Simulation summary

## CsNa2TaSe3S (space group Cm, no. 8)
PBEsol results
V/N: 31 Å^3/atom

## SrYAuS3 (space group P21/m, no. 11)
PET-OMAD-S (machine-learned potential) results
V/N: 23 Å^3/atom

## BaSrTl2I6 (space group R3)
LDA results
V/N: 45 Å^3/atom

## Ba3Ti2O7 (space group I4/mmm, no. 139)
SevenNet-0 (machine-learned potential) results
V/N: 15 Å^3/atom

## Ni3Al (space group Pmmn)
r²SCAN results
V/N: 11 Å^3/atom

## Mo2P (space group I4/mcm)
HSE06 results
V/N: 14 Å^3/atom

## SrLa5In4 (space group P4/mmm, no. 123)
PBEsol results
V/N: 32 Å^3/atom

## Hf3TiN4Se2 (space group Cm, no. 8)
PBEsol results
V/N: 14 Å^3/atom

## Nb2IrAl3 (space group P63/mmc, no. 194)
MS-B86bl results
V/N: 15 Å^3/atom

## Zr6AlGaP (space group P-6, no. 174)
PET-OMat-S (machine-learned potential) results
V/N: 20 Å^3/atom

## Au4SiGeO6 (space group P1, no. 1)
MACE-MPA-0 (machine-learned potential) results
remark: doubtful: it relaxed to a cell whose proportions differ from the given one's by over 8%
V/N: 16 Å^3/atom

## 1T-ZrS2 (space group P-3m1, no. 164)
r²SCAN+rVV10 results
V/N: 23 Å^3/atom

## PbTe (space group Cmcm, no. 63)
r²SCAN results
V/N: 35 Å^3/atom
lab value: PbTe (Fm-3m): volume 33.90 Å³/atom (diffraction)

## Nb3Co4Ge4 (space group Immm, no. 71)
HSE06 results
V/N: 14 Å^3/atom

## Sb2H8IBr (space group P4mm, no. 99)
vdW-DF3-opt2 results
V/N: 16 Å^3/atom

## CrFePd3Pt3 (space group Amm2, no. 38)
r²SCAN results
V/N: 15 Å^3/atom

## BaPdS6 (space group P-1, no. 2)
r²SCAN results
V/N: 30 Å^3/atom

## Ga2Se3S2 (space group Cm, no. 8)
r²SCAN results
V/N: 24 Å^3/atom

## InAl3PSb3 (space group Pm, no. 6)
r²SCAN results
V/N: 28 Å^3/atom

## In4GaAs5 (space group I4/m, no. 87)
PET-MAD-S 1.6 (machine-learned potential) results
V/N: 22 Å^3/atom

## ZrSnS4 (space group P21, no. 4)
HSE06 results
V/N: 22 Å^3/atom

## Ta8Pd (space group I4/mmm, no. 139)
PBEsol results
V/N: 17 Å^3/atom

## Ta2Ti3Ru7 (space group P3m1, no. 156)
r²SCAN results
V/N: 15 Å^3/atom

## MgCdZn3Te5 (space group R3m, no. 160)
PBEsol results
V/N: 30 Å^3/atom

## AuAgPd2In (space group Cm, no. 8)
PBEsol results
V/N: 17 Å^3/atom

## Fe2Pd8Al (space group C2/m, no. 12)
MACE-MPA-0 (machine-learned potential) results
V/N: 15 Å^3/atom

## anatase HfO2
r²SCAN results
V/N: 14 Å^3/atom
lab value: HfO2 (P21/c): volume 11.53 Å³/atom (diffraction)

## TiNbPt6 (space group P4/mmm, no. 123)
MACE-MPA-0 (machine-learned potential) results
V/N: 16 Å^3/atom

## CaMgAu4In2 (space group R-3m, no. 166)
PBEsol results
V/N: 20 Å^3/atom

## AuAgPd2In2 (space group Cm)
PBEsol results
V/N: 17 Å^3/atom

## Ti5In2Sn (space group I4/mmm, no. 139)
SevenNet-0 (machine-learned potential) results
V/N: 19 Å^3/atom

## Ta3Mo (space group P21/m)
EAM (force field) results
V/N: 17 Å^3/atom